Simulation summary

With r2SCAN, we obtain for Ni₇B₃ in P6₃mc a density of 8.23 g/cm³, an energy above competing phases of 15 meV/atom, a cohesive energy of 5.37 eV/atom and a states at Fermi level of 0.48 per eV per atom. Calculations on Cu2MgSiSe4 in Pmn21 with HSE06 yield a calculated band gap of 2.15 eV. With r2SCAN, we obtain for α-potassium aluminum hydride a volume of 15.2 Å³/atom. Measurements on it find a volume of 16.02 Å³/atom (diffraction). Calculations on LiBaInBi₂ in I4̄m2 with derived from the RPA on the volume (on r2SCAN's orbitals) yield a density by the RPA of 7.256 g/cm³.